DFT results

Crystal; Symmetry; System; Method; Result; observed
ordered inverse spinel TiZn₂O₄; -; -; r2SCANh; "calculated minimum direct band gap 3.79 eV; ρ 5.38 g cm⁻³; signed distance to the hull of all other phases (positive above) 9 meV/atom"; "TiZn2O4 (cubic inverse spinel, Fd-3m): optical gap 3.56 eV (direct Tauc plot, phase assigned within multiphase powder, diffuse reflectance Tauc plot); TiZn2O4 (spinel, Fd-3m): density 5.12 g/cm³"
Ti2TaMo2; R-3m; -; G₀W₀@r2SCAN; "G0W0 electron lifetime at 2 eV 6.2 fs; electron IMFP at 2 eV (G0W0) 2.6 nm; electron IMFP at 5 eV (G0W0) 0.5 nm; hot-hole lifetime at 2 eV (G0W0) 3.6 fs; inelastic mean free path (IMFP) of 2 eV holes from G₀W₀ 0.9 nm"; -
Bi₃Ga₄As; #215; -; r2SCAN with spin-orbit coupling; signed inversion gap at the r2SCAN level (positive if normal, negative if inverted) -1.56 eV; -
Bi8Se3; R-3m; (01-15) surface; r2SCAN+rVV10; work function φ 4.11 eV; -
Zr5GaSn3; P63/mcm; (11-20) surface; r2SCAN meta-GGA; γ_surf 1.67 J m⁻²; -
Zn₃CoMg₂; #166; -; r2SCAN meta-GGA; "CIE 1976 a,b chroma 4; L* 83.9; CIE a* 1; CIELAB yellow-blue coordinate b* 4; minimum plasma frequency over polarization directions 3.26 eV; intermediate-to-maximum principal plasma frequency ratio 0.77"; -
(0 0 1)-oriented In₂CuPSe₂ surface; #119; -; r2SCAN+rVV10; VBM depth below vacuum 5.06 eV; -
defect chalcopyrite Ga₂MnSe₄; -; -; r2SCAN meta-GGA; "ρ 4.81 g cm⁻³; signed distance to the hull of all other phases (positive above) -16 meV/atom; cohesive energy of the solid 3.51 eV/atom"; -
GeSe₂; #43; -; HSE06 hybrid DFT; calculated minimum direct band gap 2.53 eV; GeSe2 (P21/c): band gap 2.5 eV (crystalline)
BiAs₂S₄; #1; -; phonons at Γ and the response to a field (r2SCAN+rVV10); "AMSET input static dielectric constant ε0 26.4; effective polar optical phonon energy ħω_po 19 meV"; -
GaMg₂PN₄; #7; -; r2SCAN meta-GGA; "ρ 3.87 g cm⁻³; signed distance to the hull of all other phases (positive above) -4 meV/atom; cohesive energy of the solid 4.61 eV/atom"; -
chalcopyrite CaGeN₂; -; -; r2SCAN+rVV10; bulk modulus 129 GPa; -
MgBa₂H₆; #164; -; Boltzmann equation in r2SCAN; "relative coherence contribution to the lattice thermal conductivity at room temperature (BTE, r2SCAN) 4.13 %; ratio of κL in the most conductive direction to that in the least conductive at room temperature (Boltzmann transport, r²SCAN) 1.26; r2SCAN phonon thermal conductivity κph in the direction of poorest heat conduction at room temperature 4.96 W/(m·K); mean fractional phonon linewidth at room temperature from r²SCAN Boltzmann transport calculations 3.32 %; BTE-calculated mean phonon thermal conductivity κph at room temperature using the r²SCAN functional 5.38 W/(m·K)"; -
SrGaO₄B; #37; -; r2SCAN meta-GGA; net spin moment 0.00 μB/atom; -
LiHf3Se6; P-3m1; (0001) surface; r2SCAN+rVV10; γ_surf 0.17 J m⁻²; -
RhBa₃O₅; #71; -; r2SCAN, with independent particles; "imaginary part of the film's refractive index at 193 nm 0.76; real part of the film's complex refractive index at 193 nm 1.81"; -
GeTeSe; #14; -; HSE06 hybrid DFT; calculated minimum direct band gap 1.65 eV; -
ZrY₄N₅; #87; -; r2SCAN meta-GGA; "G-modulus 139 GPa; tensile modulus 334 GPa"; -
Al₃YGe₃; #186; -; r2SCAN meta-GGA; V/N 21.6 Å^3/atom; -
CdAg₂SiTe₄; #121; -; Boltzmann equation in r2SCAN+rVV10; "relative coherence contribution to the lattice thermal conductivity at room temperature (BTE, r2SCAN) 13.43 %; ratio of κL in the most conductive direction to that in the least conductive at room temperature (Boltzmann transport, r²SCAN) 1.29; lowest directional κL at room temperature (r2SCAN, phonon BTE) 0.63 W/(m·K); mean fractional phonon linewidth at room temperature from r²SCAN Boltzmann transport calculations 5.34 %; mean phonon thermal conductivity κph at room temperature calculated using r2SCAN with van der Waals corrections 0.751 W/(m·K)"; -
Ga₈Ra₈O₁₉; #12; -; HSE06 hybrid DFT; calculated minimum direct band gap 2.65 eV; -
hexagonal La2O2S; P-3m1; -; r2SCAN meta-GGA; "ε∞ 4.87; frequency of the softest optical mode at the Brillouin-zone center 104 cm⁻¹; highest Γ-point phonon frequency including LO–TO splitting 522 cm⁻¹"; electronic permittivity 4.67
(1 0 0)-oriented cubic NiP₂ surface; -; spin-unpolarized; r2SCAN meta-GGA; work function φ 4.97 eV; -
LiKSe; #129; -; HSE06 hybrid DFT; calculated minimum direct band gap 3.56 eV; -
AlTi₂Ge₃; #38; -; phonons alone in r2SCAN, at 300 K; "r2SCAN electron mean free path at room temperature, including any spin-orbit correction 11.0 nm; intrinsic (phonon-limited) resistivity ρe-ph at room temperature (r²SCAN plus SOC correction, if any) 23.28 μΩ-cm"; -
orthorhombic Ba2SiO4; Pnma; -; r2SCAN meta-GGA; κL along the highest-κ direction at room temperature (r2SCAN, BTE) 1.33 W/(m·K); -
Ba2NH; R-3m; -; r2SCANh; calculated band gap Eg 1.94 eV; -
In₄Ca₃O₉; #35; -; r2SCAN meta-GGA; formation energy -2.17 eV/atom; -
Y3ThBi4; Cmmm; -; r2SCAN+rVV10; "G-modulus 37 GPa; tensile modulus 94 GPa"; -
RhErSr₃O₆; #167; -; r2SCAN+rVV10; V/N 13.9 Å^3/atom; -
(1 0 5)-oriented BiLa₃O₂ surface; #139; -; r2SCAN meta-GGA; work function φ 2.68 eV; -
Nb₂Cs₃Cl₉; #194; -; r2SCAN+rVV10; "maximum local moment m_max 0.55 μB; magnetization 0.00 T; energetic preference for ferromagnetism over the lowest-lying alternative ordering -5 meV per magnetic atom"; -